Calculated properties

crystal, symmetry, case, functional, remark, result, observed
monoclinic C₆H₄BClF₃PO₂, "C2/c, No. 15", -, SevenNet-0+D3(BJ) (machine-learned potential), -, V/N 13 Å^3/atom, -
orthorhombic C₂Si₃, "Imma, No. 74", at a pressure of 1.5 GPa, GGA-PBEsol, doubtful, density of states within about 0.2 eV of the Fermi energy 0.218 states/eV per atom, -
hexagonal NaNbTe₂, "P6̄m2, No. 187", -, LAK, doubtful, hole effective mass mh* harmonically averaged over directions 0.910 m_e, -
Nb2VNi, Ama2, +0.8% uniaxial strain along [010], HSE, -, theoretical energy gap 0.0 eV, -
tetragonal SrSnO3, I4/mcm, -, HSE, -, energy at which optical absorption first reaches 10 per micrometre 5.242 eV; 589 nm reflectivity 9.478 %; refractive index n (λ = 589 nm) 1.890; k (589 nm) 0.000; refractive index n (λ = 193 nm) 2.089; k (193 nm) 0.236, -
Cu2TiSe2Te, Imm2, +1.5% biaxial strain in the (001) plane, HSE, -, longest Cu–neighbour distance in the first coordination sphere 2.655 Å; εzz (z normal to the (001) plane) -1.931 %, -
tetragonal Ti₂Ni₄InGa, "P4/mmm, No. 123", -, AM05, -, V/N 13 Å^3/atom, -
monoclinic KLiCd₃O₄, "Cm, No. 8", -, PBEsol+D3, doubtful: it includes the strain energy of another functional's geometry, E_f -1.4 eV atom⁻¹, -
triclinic C₉H₅N, "P1̄, No. 2", "(001) in-plane biaxial strain of +1.5%, no out-of-plane cell relaxation", r²SCANh, "doubtful: a control may not isolate what it is meant to, or may not be quite as described", theoretical energy gap 3.7 eV, -
hexagonal Mg₄IrPtAl₂, "P6̄m2, No. 187", at a pressure of 6 GPa, r²SCAN, -, (V − V0)/V0 -5.312 %, -
monoclinic BaV₃O₈, "C2/m, No. 12", "(001) in-plane biaxial strain of +2%, no out-of-plane cell relaxation", HSE, -, largest single-site spin moment (m_max) 0.942 μ_B, -
tetragonal FeSi₅, "I4/mcm, No. 140", "biaxial ε∥ = -3%, (001) plane", CHGNet 0.3.0 (machine-learned potential), -, V/N 13 Å^3/atom, -
trigonal ZrSnPt₃Se₁₀, "P3m1, No. 156", "biaxial ε∥ = +1.6%, (0001) plane", vdW-DF-C09, -, density of states within about 0.4 eV of the Fermi energy 0.218 states/eV per atom, -
hexagonal CrFeB₄, "P6/mmm, No. 191", -, PET-OMat-S (machine-learned potential), -, frequency of the lowest Γ-point optical mode (negative values denote imaginary frequencies) 38.76 cm⁻¹, -
trigonal Rh₃Pt₂Ni, "P3m1, No. 156", -, r²SCAN, not the ground state, D_calc 14.91 g/cm^3; average distance from each atom to its closest neighbor 2.642 Å; lattice parameter along the a axis 2.718 Å; c lattice constant 13.19 Å; average nearest-neighbor distance at the 12-coordinate Rh site 2.715 Å, -
BF2, P21/c, at 1 GPa, rev-vdW-DF2, -, V/N 12 Å^3/atom, BF2 (P21/c) at ambient pressure: volume 14.07 Å³/atom (diffraction)